Within r2SCAN+rVV10, MoZrN2 (space group #164) (+3% biaxial strain in the (11-20) plane, other dimensions held) is found to have an average DOS within approximately ±0.2 eV of the Fermi level of 0.312 states/eV per atom.
Ru2TaTi (space group #225) (on the lattice of TiTaMo2) was studied in DFT (PBEsol) (remark: doubtful), where its average DOS within approximately ±0.2 eV of the Fermi level equals 0.988 states/eV per atom.
1T-PtSe2 (space group P-3m1) (+1.5% biaxial strain in the (0001) plane) was studied in DFT (LDA), where its average DOS within approximately ±0.2 eV of the Fermi level equals 0.251 states/eV per atom and its mean Fermi velocity ⟨vF⟩ equals 4.925 10⁵ m/s.
RuZrBa2O6 (space group #123) was studied in DFT (PBEsol) (remark: not the ground state), where its average DOS within approximately ±0.2 eV of the Fermi level equals 0.444 states/eV per atom, its spin polarisation near the Fermi level equals 7.21 % and its highest spin moment of any atom equals 0.476 μB.
Within rSCAN, Hf2CS MAX phase is found to have an average DOS within approximately ±0.2 eV of the Fermi level of 0.167 states/eV per atom.
Within DFT (LDA), Pd3Pt3Fe2 (space group #65) (at 20 GPa) is found to have an average DOS within approximately ±0.2 eV of the Fermi level of 1.180 states/eV per atom, a spin polarisation near the Fermi level of -41.78 % and a highest spin moment of any atom of 3.004 μB.
Within DFT (PBEsol), GeSi2C2 (space group #160) is found to have an average DOS within approximately ±0.2 eV of the Fermi level of 0.131 states/eV per atom.
Within DFT (PBE), VTa2N3 (space group #174) is found to have an average DOS within approximately ±0.2 eV of the Fermi level of 0.185 states/eV per atom.
Within DFT (PBE), MoTa6 (space group #12) (+1% uniaxial strain along [010]) is found to have an average DOS within approximately ±0.2 eV of the Fermi level of 1.088 states/eV per atom.
Within DFT (PBE), Pd2Zn3 (space group P4/mmm) (on the lattice of Pd2Cu3) is found to have an average DOS within approximately ±0.2 eV of the Fermi level of 0.268 states/eV per atom.
Within LAK, CsCl-type RhMn is found to have an average DOS within approximately ±0.2 eV of the Fermi level of 0.998 states/eV per atom, a mean Fermi velocity ⟨vF⟩ of 3.696 10⁵ m/s, a spin polarisation near the Fermi level of 50.69 % and a highest spin moment of any atom of 3.868 μB. In the lab, RhMn (tetragonal CuAu (L1_0) type, P4/mmm) shows an ordered moment of 2.3 μB (for Mn, 77 K, neutron diffraction).
Cu2AgSb (space group #216) (at 2 GPa) was studied in DFT (LDA), where its average DOS within approximately ±0.2 eV of the Fermi level equals 0.330 states/eV per atom and its mean Fermi velocity ⟨vF⟩ equals 6.303 10⁵ m/s.
Al2CaGe2 (space group #164) (+1.6% uniaxial strain along [0001], other dimensions held) was studied in DFT (LDA), where its average DOS within approximately ±0.2 eV of the Fermi level equals 0.114 states/eV per atom, its elastic strain energy equals 1.725 meV per atom and its axial stress under uniaxial loading (tensile positive) equals 1.609 GPa.
Within DFT (r2SCAN), B1 GeC (+3% biaxial strain in the (001) plane) is found to have an average DOS within approximately ±0.2 eV of the Fermi level of 0.419 states/eV per atom, a mean Fermi velocity ⟨vF⟩ of 6.931 10⁵ m/s, an elastic strain energy of 16.36 meV per atom and a mean biaxial stress (tension positive) of 8.433 GPa.
Within MS2, SnNi2Hf2 (space group #127) is found to have an average DOS within approximately ±0.2 eV of the Fermi level of 0.425 states/eV per atom.
V4ZrN5 (space group #139) was studied in DFT (LDA), where its average DOS within approximately ±0.2 eV of the Fermi level equals 0.653 states/eV per atom.
MoTiN2 (space group #166) was studied in rSCAN, where its average DOS within approximately ±0.2 eV of the Fermi level equals 0.501 states/eV per atom and its mean Fermi velocity ⟨vF⟩ equals 5.495 10⁵ m/s.
ordered PdGe0.5Si0.5 (space group #11) (+2.25% uniaxial strain along [010], other dimensions held) was studied in LAK, where its average DOS within approximately ±0.2 eV of the Fermi level equals 0.258 states/eV per atom.
rock-salt ZrC (space group Fm-3m) was studied in DFT (LDA), where its average DOS within approximately ±0.2 eV of the Fermi level equals 0.151 states/eV per atom and its mean Fermi velocity ⟨vF⟩ equals 5.630 10⁵ m/s.
CrNiAs (space group P-62m) (-3.6% biaxial strain in the (0001) plane) was studied in DFT (PBEsol), where its average DOS within approximately ±0.2 eV of the Fermi level equals 0.709 states/eV per atom, its spin polarisation near the Fermi level equals 26.73 %, its highest spin moment of any atom equals 2.513 μB, its elastic strain energy equals 25.61 meV per atom and its mean biaxial stress (tension positive) equals -9.537 GPa. Experiment gives unstrained CrNiAs (P-62m) an ordered moment of 1.25 μB (powder, for Cr, neutron diffraction).
Al2Ga2N3As (space group #6) was studied in DFT (PBEsol), where its average DOS within approximately ±0.2 eV of the Fermi level equals 0.067 states/eV per atom.
Within vdW-DF-cx, In3GaSb3As (space group Amm2) (remark: doubtful) is found to have an average DOS within approximately ±0.2 eV of the Fermi level of 0.079 states/eV per atom.
VSnS2Se2 (space group P3m1) (+2.25% biaxial strain in the (0001) plane) was studied in PBE+D3(BJ), where its average DOS within approximately ±0.2 eV of the Fermi level equals 0.334 states/eV per atom, its spin polarisation near the Fermi level equals 79.55 %, its highest spin moment of any atom equals 1.193 μB, its elastic strain energy equals 9.093 meV per atom and its mean biaxial stress (tension positive) equals 2.908 GPa.
CdPbO3 (space group Pm-3m) was studied in DFT (LDA) (remark: doubtful), where its average DOS within approximately ±0.2 eV of the Fermi level equals 0.167 states/eV per atom.
AlTa2Ge (space group #71) was studied in LAK, where its average DOS within approximately ±0.2 eV of the Fermi level equals 0.389 states/eV per atom and its mean Fermi velocity ⟨vF⟩ equals 6.267 10⁵ m/s.
PtTe (space group #194) was studied in DFT (PBEsol) (remark: doubtful), where its average DOS within approximately ±0.2 eV of the Fermi level equals 0.605 states/eV per atom and its mean Fermi velocity ⟨vF⟩ equals 5.835 10⁵ m/s.
Within DFT (PBEsol), Al3Mg (space group #65) is found to have an average DOS within approximately ±0.2 eV of the Fermi level of 0.386 states/eV per atom.
VTiSi4 (space group #38) was studied in WC, where its average DOS within approximately ±0.2 eV of the Fermi level equals 0.490 states/eV per atom.
Within LAK, Ti4AlC2Sn (space group #187) (+4.5% shear strain between [11-20] and [0001]) is found to have an average DOS within approximately ±0.2 eV of the Fermi level of 0.323 states/eV per atom.
Ru2LaKO6 (space group #123) was studied in DFT (LDA), where its average DOS within approximately ±0.2 eV of the Fermi level equals 0.741 states/eV per atom and its highest spin moment of any atom equals 0.000 μB.
body-centered cubic W was studied in DFT (PBEsol), where its average DOS within approximately ±0.2 eV of the Fermi level equals 0.462 states/eV per atom, its mean Fermi velocity ⟨vF⟩ equals 8.222 10⁵ m/s, its Hill-averaged shear modulus GH equals 157.8 GPa, its E_Hill equals 407.6 GPa, its elastic constant C11 equals 548.9 GPa and its elastic constant C12 equals 213.9 GPa. Measurements on it find a shear modulus of 152.5 GPa (bcc alpha-W, surface Brillouin spectroscopy), a Young's modulus of 400 GPa (bulk), a C11 of 501 GPa (cubic, single crystal, 293 K) and a C12 of 205 GPa (cubic, single crystal, 298 K, adiabatic).
Within DFT (LDA), Ga2Se2Te (space group #166) is found to have an average DOS within approximately ±0.2 eV of the Fermi level of 0.305 states/eV per atom.